{"formula": "cobalt nickel silicide Co3NiSi8", "sg": "No. 221", "xc": "WC", "atomic volume [A^3/atom]": 12.7}
{"formula": "InGa2BP4", "sg": "No. 160", "case": "+0.5% (0001) biaxial strain", "xc": "mTASK", "computed lowest direct band-gap energy E_dir [eV]": 0.762}
{"formula": "Ga3AlN3Sb", "sg": "No. 8", "xc": "PET-MAD-S 1.6 (machine-learned potential)", "atomic volume [A^3/atom]": 14.6}
{"formula": "Mg3Zn5S7Se", "sg": "P3m1", "xc": "HLE16", "average electron effective mass [m_e]": 0.32}
{"formula": "potassium lanthanum sulfide KLaS2", "sg": "No. 166", "case": "-3% uniaxial deformation along [1-100]", "xc": "r²SCAN", "cell parameter a [Å]": 4.204, "c lattice constant [Å]": 22.15, "volumetric mass density [g/cc]": 3.492, "average nearest-neighbor distance ⟨dNN⟩ [Å]": 2.973, "minimum first-shell coordination distance d_min of S [Å]": 2.887, "longest S–neighbour distance in the first coordination sphere [Å]": 3.257, "experiment": "unstrained KLaS2 (R-3m): a = 4.265, c = 21.929 Å (300 K, diffraction)"}
{"formula": "Ca-Rh-Zn compound Ca2Rh3Zn", "sg": "No. 166", "xc": "PET-OMat-S (machine-learned potential)", "C44 [GPa]": 32.28, "Hill-averaged Poisson ratio": 0.324, "longitudinal sound velocity vl (polycrystalline) [km/s]": 4.753, "transverse acoustic velocity vT in polycrystalline form [km/s]": 2.428, "ΘD (elastic) [K]": 308.0}
{"formula": "Al3As2Sb", "sg": "P3m1", "case": "+1% biaxial strain in the (0001) plane", "xc": "r²SCAN", "remark": "without LO-TO splitting", "top zone-centre optical mode [1/cm]": 370}
{"formula": "KHg2-type SrAl2", "xc": "PBEsol+SOC", "computed band gap Eg [eV]": 0.00}
{"formula": "strontium palladium gold silicide SrPdAuSi2", "sg": "No. 119", "xc": "HSE06", "lowest zone-center optical phonon frequency (negative if imaginary) [1/cm]": 65.52}
{"formula": "InGa3P2As2", "sg": "Amm2", "xc": "TPSS", "computed lowest direct band-gap energy E_dir [eV]": 0.655}
{"formula": "zirconium hafnium oxide ZrHf2O", "sg": "No. 65", "xc": "r²SCAN", "electronic DOS in a window of about ±0.4 eV centered on the Fermi energy [states/eV per atom]": 0.439, "Γ-point frequency of the computational cell's topmost phonon branch [1/cm]": 514.5}
{"formula": "cesium silver rhodium hydride Cs2AgRhH6", "sg": "No. 164", "xc": "LAK", "hole eff. mass (directional harmonic avg.) [m_e]": 1.760}
{"formula": "Sr-Pd-Sn compound Sr2PdSn3", "sg": "No. 8", "xc": "rev-vdW-DF2", "formation energy from the elements [eV per atom]": -0.57}
{"formula": "barium palladium platinum germanide Ba2PdPtGe6", "sg": "No. 38", "xc": "MACE-MPA-0 (machine-learned potential)", "atomic volume [A^3/atom]": 22.4}
{"formula": "MgCd2Zn2S5", "sg": "Imm2", "case": "-0.5% biaxial strain in the (001) plane", "xc": "r²SCAN", "strain-induced change in total energy [meV atom⁻¹]": 0.227, "average in-plane stress (tensile positive) [GPa]": -0.328}
{"formula": "lithium ruthenium fluoride LiRuF6", "sg": "No. 148", "xc": "HISS", "atomic volume [A^3/atom]": 13.6}
{"formula": "Mg2Hg2SSe3", "sg": "No. 156", "xc": "HSE06", "computed band gap Eg [eV]": 1.03}
{"formula": "cesium lead bromide CsPbBr3", "sg": "No. 167", "case": "+1.5% (0001) biaxial strain", "xc": "r²SCAN", "strain-induced change in total energy [meV atom⁻¹]": 1.702, "average in-plane stress (tensile positive) [GPa]": 0.447}
{"formula": "Ta6C5", "sg": "C2/m", "xc": "LDA", "atomic volume [A^3/atom]": 11.7}
{"formula": "scandium palladium gallium silicide Sc3Pd2Ga3Si", "sg": "No. 189", "xc": "HSE06", "lowest zone-center optical phonon frequency (negative if imaginary) [1/cm]": 103.4}
{"formula": "lanthanum iridium hydride LaIrH6", "sg": "No. 166", "xc": "GGA-PBEsol", "static εr": 27.5}
{"formula": "Mg2Hg2SeTe3", "sg": "No. 156", "xc": "MACE-MPA-0 (machine-learned potential)", "remark": "without LO-TO splitting", "top zone-centre optical mode [1/cm]": 246}
{"formula": "Hf2TaCN2", "sg": "No. 139", "xc": "r²SCAN", "formation energy from the elements [eV per atom]": -1.50}
{"formula": "calcium tin telluride CaSnTe2", "sg": "No. 123", "xc": "HSE06", "computed band gap Eg [eV]": 0.40}